Q: What does r²SCAN give for cubic Lu-Au-Hg compound Lu2AuHg (#225)?
A: The density is 13.71 g/cm³, the energy above competing phases is 17 meV/atom, the cohesive energy is 3.82 eV/atom and the states at Fermi level is 0.47 per eV per atom.

Q: What does r²SCAN give for hexagonal Mg-In compound Mg3In (#194)?
A: The density is 3.53 g/cm³, the energy above competing phases is -7 meV/atom, the cohesive energy is 1.99 eV/atom and the states at Fermi level is 0.43 per eV per atom.

Task: estimate the r²SCAN+rVV10 result for tetragonal barium indium oxide (Ba2InO4) (#139).
Answer: net moment 0.14 μB per atom

Task: estimate the r²SCAN result for a (210)-oriented orthorhombic Ca2BN2F surface (#62).
Answer: ionization potential 4.34 eV

Task: estimate the r²SCAN+rVV10 result for a (10-14)-oriented trigonal In2TeS surface (#156) (remark: perhaps lowered by a distortion).
Answer: surface energy 0.19 J/m²

Task: estimate the r²SCAN result for orthorhombic holmium iron oxide (HoFeO3) (#62) (remark: 4f moments left out).
Answer: largest atomic moment 3.80 μB, magnetisation 0.00 T and lead of parallel spins over the best other order -279 meV per magnetic atom
Measurements on it find an ordered moment of 7.5 μB (for Ho, 1.25 K, neutron powder diffraction) and a saturation magnetisation of 0.00917 T (orthoferrite (perovskite), 298 K, weak net moment of canted antiferromagnet).

Q: What does r²SCAN give for cubic niobium phosphide (Nb3P) (#223)?
A: The volume is 16.1 Å³ per atom.

Q: What does r²SCAN give for monoclinic Hf8C3N2 (#12)?
A: The energy of formation is -1.15 eV per atom.